## orthorhombic NbTaZrN3 [Amm2], ε_[100] = +1.5%, uniaxial
PET-OMat-S (machine-learned potential) results
V/N: 11 Å^3/atom

## FeNi3Si2 [P-3m1], at 6 GPa
GGA-PBE results
a-axis length: 3.862 Å
c-axis length: 4.945 Å
ρ_calc: 7.488 g/cc
average nearest-neighbor distance: 2.320 Å
shortest Ni nearest-neighbour distance: 2.243 Å
longest center-to-vertex distance in the Ni coordination polyhedron: 2.616 Å

## trigonal PbIn6Au2 [P-3m1]
SevenNet-0 (machine-learned potential) results
formation energy from the elements: -0.1 eV/atom

## orthorhombic Al2B4N5Sb [Amm2]
PBE+D3(BJ) results
CBM effective mass: 0.28 m₀

## tetragonal Mo2WNb2 [I4/mmm], ε_[100] = -3%, uniaxial
GGA-PBEsol results
density of electronic states g(E) within roughly 0.2 eV on either side of the Fermi level: 0.533 states/eV per atom

## orthorhombic PbHfSr2O6 [Pmm2]
MACE-MPA-0 (machine-learned potential) results
V/N: 15 Å^3/atom

## trigonal Ge2Si [P3m1], ε_[11-20] = -0.75%, uniaxial
GGA-PBEsol results
remark: doubtful: the gap is so narrow that the bands may be inverted
CBM effective mass: 0.29 m₀

## trigonal ordered CdSe0.5Te0.5 [P3m1], (0001) biaxial strain, ε = +3%
GGA-PBE results
lowest ω_opt(Γ) (< 0 if imaginary): 27.82 cm-1

## tetragonal Y2GaInN4 [P-42m], (100) biaxial strain, ε = -0.75%
AM05 results
calculated Eg^dir: 0.444 eV

## rhombohedral ZrAl2BaO6 [R32]
B3LYP results
calculated VBM–CBM gap: 4.8 eV

## cubic GaMn [P2_13]
GGA-PBEsol results
formation energy from the elements: 0.0 eV/atom

## GaAs [R-3m]
CHGNet 0.3.0 (machine-learned potential) results
c44: 2.14 GPa
νH: 0.427
HV (empirical estimate): 1.107 GPa
polycrystalline longitudinal sound velocity: 3.431 km s⁻¹
transverse elastic wave velocity in the polycrystal: 1.228 km s⁻¹
Debye temperature from elastic constants: 142.6 K
measured: GaAs (F-43m): Poisson's ratio = 0.24, longitudinal speed of sound = 5150 m/s, transverse speed of sound = 3.35 km/s (single crystal, 300 K, piezoelectrically active shear mode); GaAs (sphalerite, F-43m): Vickers hardness = 7.5 GPa (50 g load); GaAs (zincblende, F-43m): Debye temperature = 344 K (300 K)

## orthorhombic indium vanadate [Cmmm]
mBJ results
calculated VBM–CBM gap: 1.6 eV

## tetragonal strontium stannate
rigid-ion Morse (force field) results
V/N: 13 Å^3/atom
measured: SrSnO3 (Pnma): volume = 13.13 Å³/atom (diffraction)

## rhombohedral ordered Ge1.5Si1.5N4 [R-3m], ε_[1-100] = +3.6%, uniaxial
GGA-PBEsol results
avg. transverse strain εT: -0.587 %

## hexagonal tungsten disulphide [P6_3/mmc], (0001) biaxial strain, ε = +1.2%
GGA-PBE results
calculated Eg^dir: 1.685 eV
measured: WS2 (P63/mmc): smallest direct gap = 1.97 eV (roughly, as the A exciton's energy, at an unstated temperature, by spectroscopic ellipsometry, on exfoliated multilayer flakes)

## rhombohedral ZnCd2MgO4 [R3m]
CHGNet 0.3.0 (machine-learned potential) results
bulk modulus: 95 GPa

## trigonal NbTaCN [P3m1], ε_[1-100] = -0.5%, uniaxial
GGA-PBE results
density of electronic states g(E) within roughly 0.2 eV on either side of the Fermi level: 0.521 states/eV per atom
mean Fermi velocity ⟨vF⟩: 3.664 10⁵ m/s
strain energy per atom: 0.426 meV/atom
uniaxial stress σ (positive in tension): -2.298 GPa

## tetragonal ordered KBr0.5I0.5 [P4/mmm]
RPBE results
remark: doubtful
mh* (harmonic average over directions): 1.105 m₀

## monoclinic WHfO5 [Pm]
LDA results
remark: doubtful: it includes the strain energy of another functional's geometry
formation energy from the elements: -2.9 eV/atom

## B2 AuZn [Pm-3m]
GGA-PBEsol results
V/N: 15 Å^3/atom
measured: volume = 16.23 Å³/atom (diffraction)

## rhombohedral ordered In0.5Al0.5Sb [R3m], under an applied pressure of 1 GPa
GGA-PBE results
a-axis length: 4.511 Å
c-axis length: 22.11 Å
ρ_calc: 4.924 g/cc
average nearest-neighbor distance: 2.720 Å
shortest Al nearest-neighbour distance: 2.673 Å
longest center-to-vertex distance in the Al coordination polyhedron: 2.730 Å

## rock-salt barium monoxide
rev-vdW-DF2 results
V/N: 21 Å^3/atom

## rhombohedral Ag3AsSe3 [R3c], (0001) biaxial strain, ε = +0.5%
PET-OMAD-S (machine-learned potential) results
V/N: 22 Å^3/atom
measured: unstrained Ag3AsSe3 (R3c): volume = 23.06 Å³/atom (diffraction)

## LiCuMnO3 [C2/m]
r²SCAN results
net magnetization: 0.0 μB per atom

## monoclinic CoNi2MnB2 [Cm]
PET-OMat-S (machine-learned potential) results
bulk modulus: 218 GPa

## orthorhombic Cd3PAs [Cmme]
GGA-PBE results
density of electronic states g(E) within roughly 0.2 eV on either side of the Fermi level: 0.166 states/eV per atom

## cerium tritelluride, free-standing 2D crystal
MS2 results
maximum spin magnetic moment on a single atom: 0.684 μ_B

## tetragonal Cr2VO6 [P-42_1m]
r²SCAN results
net magnetization: 0.6 μB per atom

## cubic RuGe [Pm-3m], ε_[001] = +1.2%, uniaxial
PET-OMat-S (machine-learned potential) results
V/N: 14 Å^3/atom

## monoclinic AlTa4SiC2 [Pm], under an applied pressure of 20 GPa
GGA-PBEsol results
a-axis length: 4.642 Å
unit-cell edge length b: 2.994 Å
c-axis length: 7.370 Å
ρ_calc: 13.15 g/cc
average nearest-neighbor distance: 2.168 Å
d_avg (Ta site to first-shell neighbours): 2.176 Å

## L12 ZrIr3 [Pm-3m]
r²SCAN+SOC results
bulk modulus: 288 GPa